crystal & symmetry & system & method & remark & highest-frequency Γ mode without LO–TO splitting [1/cm] & measured \\
\hline
Pb$_2$IrO$_3$ & Immm & - & r²SCAN & without LO-TO splitting & 754 & - \\
NbTiMn$_4$ & F-43m & - & r²SCAN & doubtful; without LO-TO splitting & 384 & - \\
tetraarsenic triselenide & R-3m & at 6 GPa & LDA & without LO-TO splitting & 267 & - \\
Pb$_4$GeSn$_3$ & Cmm2 & +3.6% uniaxial strain along [001], other dimensions held & PET-MAD-S 1.6 (machine-learned potential) & without LO-TO splitting & 191 & - \\
LaGe5 & Immm & +1.5% biaxial strain in the (100) plane & PET-OMat-S (machine-learned potential) & without LO-TO splitting & 202 & - \\
Sr2CuO3 & Immm & +2.4% biaxial strain in the (001) plane & GGA-PBEsol & without LO-TO splitting & 512 & - \\
CsRbHOCl & P1 & +1.5% biaxial strain in the (001) plane & MACE-MPA-0 (machine-learned potential) & without LO-TO splitting & 3695 & - \\
BAl$_3$Sb$_4$ & R3m & at 0.5 GPa & GGA-PBEsol & without LO-TO splitting & 547 & - \\
half-Heusler ZrPtSn & - & - & GGA-PBEsol & without LO-TO splitting & 192 & - \\
Ge3SSeTe4 & P3m1 & on the lattice of Hf3SSeTe4 & rVV10 & without LO-TO splitting & 258 & - \\
Ni$_3$Si$_2$ & R-3m & - & GGA-PBEsol & without LO-TO splitting & 462 & - \\
CdHgZn2Se4 & Cm & -2% uniaxial strain along [100] & HSE & without LO-TO splitting & 205 & - \\
dititanium carbide & P-3m1 & - & SevenNet-l3i5 (machine-learned potential) & without LO-TO splitting & 581 & - \\
Sc2TiSnO7 & Cm & - & rigid-ion Morse (force field) & doubtful: it relaxed to a cell whose proportions differ from the given one's by over 8%; without LO-TO splitting & 932 & - \\
SrPdZn & P-6m2 & - & HSEsol & without LO-TO splitting & 189 & - \\
aluminium antimonide & P6$_3$/mmc & -2% biaxial strain in the (0001) plane & HSE & without LO-TO splitting & 231 & unstrained AlSb (F-43m): highest zone-centre phonon 319 cm⁻¹ (infrared reststrahlen reflectivity) \\